First-principles data

brannerite-type MnV₂O₆ in C2/m | PBEsol | unit-cell edge length a: 9.267 Å | cell length b: 3.496 Å | unit-cell edge length c: 6.560 Å | density: 4.314 g cm⁻³ | mean nearest-neighbour (NN) spacing: 1.762 Å | angle β between the conventional lattice vectors a and c: 113.7 deg [experiment: a = 9.301, b = 3.532, c = 6.752 Å (powder XRD, on the paper's own axes)]
CdZnO2 in P3m1 | PBE | unit-cell edge length a: 3.443 Å | unit-cell edge length c: 5.702 Å | density: 5.951 g cm⁻³ | mean nearest-neighbour (NN) spacing: 2.050 Å
KFeTe2 in C2/c | PBE | unit-cell edge length a: 7.800 Å | cell length b: 12.70 Å | unit-cell edge length c: 5.933 Å | density: 4.299 g cm⁻³ | mean nearest-neighbour (NN) spacing: 2.810 Å | angle β between the conventional lattice vectors a and c: 113.0 deg
BaSrZrTiO₆ in P4₂/m | PBEsol | unit-cell edge length a: 5.705 Å | unit-cell edge length c: 8.089 Å | density: 5.803 g cm⁻³ | mean nearest-neighbour (NN) spacing: 2.132 Å
NiPtAg₂Cu₄ intermetallic in P4/mmm, -2.4% biaxial strain in the (001) plane | PBEsol | unit-cell edge length a: 4.162 Å | unit-cell edge length c: 11.90 Å | density: 11.66 g cm⁻³ | mean nearest-neighbour (NN) spacing: 2.545 Å | shortest Pt–X distance (X in the first shell): 2.585 Å | first-shell Pt bond distance (max.): 3.122 Å
ordered Sn₀.₂Si₀.₈C in P3m1, at 6 GPa | PBE | unit-cell edge length a: 3.160 Å | unit-cell edge length c: 13.02 Å | density: 4.294 g cm⁻³ | mean nearest-neighbour (NN) spacing: 1.891 Å | shortest Si–X distance (X in the first shell): 1.838 Å | first-shell Si bond distance (max.): 1.925 Å
La₃AgGeS₇ in P6₃, -2% biaxial strain in the (0001) plane | r²SCAN | unit-cell edge length a: 10.28 Å | unit-cell edge length c: 5.994 Å | density: 4.975 g cm⁻³ | mean nearest-neighbour (NN) spacing: 2.462 Å | shortest Ag–X distance (X in the first shell): 2.439 Å | first-shell Ag bond distance (max.): 2.439 Å [experiment: unstrained La3AgGeS7 (hexagonal, P63): a = 10.423 Å, density 4.966 g/cm³ (calculated from X-ray cell)]
TiTaAl₂ intermetallic in Amm2, +2% biaxial strain in the (010) plane | PBEsol | unit-cell edge length a: 2.857 Å | cell length b: 5.548 Å | unit-cell edge length c: 25.09 Å | density: 7.084 g cm⁻³ | mean nearest-neighbour (NN) spacing: 2.772 Å | shortest Al–X distance (X in the first shell): 2.767 Å
KAgBr₂ (potassium silver bromide) in P3̄m1, -0.75% biaxial strain in the (0001) plane | PBEsol | unit-cell edge length a: 4.204 Å | unit-cell edge length c: 7.281 Å | density: 4.572 g cm⁻³ | mean nearest-neighbour (NN) spacing: 2.954 Å | shortest K–X distance (X in the first shell): 3.223 Å | first-shell K bond distance (max.): 3.640 Å
Ga₄Sn₃Pb intermetallic in I4̄2m, at 1.5 GPa | PBEsol | unit-cell edge length a: 7.694 Å | unit-cell edge length c: 6.106 Å | density: 7.737 g cm⁻³ | mean nearest-neighbour (NN) spacing: 2.805 Å | shortest Sn–X distance (X in the first shell): 2.782 Å | first-shell Sn bond distance (max.): 3.053 Å
CsNaPb₂Br₆ (cesium sodium lead bromide) in P4/mmm, at 2 GPa | PBEsol | unit-cell edge length a: 5.691 Å | unit-cell edge length c: 11.44 Å | density: 4.703 g cm⁻³ | mean nearest-neighbour (NN) spacing: 3.067 Å | shortest Cs–X distance (X in the first shell): 4.024 Å | first-shell Cs bond distance (max.): 4.249 Å
Ge3Si3N8 in P-6, +1% biaxial strain in the (0001) plane | PBEsol | unit-cell edge length a: 7.912 Å | unit-cell edge length c: 2.982 Å | density: 4.255 g cm⁻³ | mean nearest-neighbour (NN) spacing: 1.774 Å | shortest Ge–X distance (X in the first shell): 1.827 Å | first-shell Ge bond distance (max.): 1.867 Å
monoclinic ZrO₂ in P2₁/c, -1.6% biaxial strain in the (010) plane | PBEsol | unit-cell edge length a: 5.046 Å | cell length b: 5.275 Å | unit-cell edge length c: 5.211 Å | density: 5.985 g cm⁻³ | mean nearest-neighbour (NN) spacing: 2.072 Å | shortest Zr–X distance (X in the first shell): 2.041 Å [experiment: ZrO2 (P21/c): a = 5.147, b = 5.205, c = 5.319 Å (powder XRD, on the paper's own axes); unstrained ZrO2 (monoclinic baddeleyite, P21/c): density 5850 kg/m³ (298 K)]
In₂GaAlN₄ (indium gallium aluminum nitride) in C2 | r²SCAN | unit-cell edge length a: 6.706 Å | cell length b: 9.277 Å | unit-cell edge length c: 4.742 Å | density: 6.087 g cm⁻³ | mean nearest-neighbour (NN) spacing: 1.970 Å
Li₂TaNbO₆ (lithium tantalum niobium oxide) in P4/m | r²SCAN | unit-cell edge length a: 5.378 Å | unit-cell edge length c: 3.917 Å | density: 5.625 g cm⁻³ | mean nearest-neighbour (NN) spacing: 2.051 Å
HfZrTi₂N₄ (hafnium zirconium titanium nitride) in Pmmm, -1.2% biaxial strain in the (100) plane | PBEsol | unit-cell edge length a: 3.129 Å | cell length b: 4.331 Å | unit-cell edge length c: 6.142 Å | density: 8.408 g cm⁻³ | mean nearest-neighbour (NN) spacing: 2.166 Å | shortest Hf–X distance (X in the first shell): 2.165 Å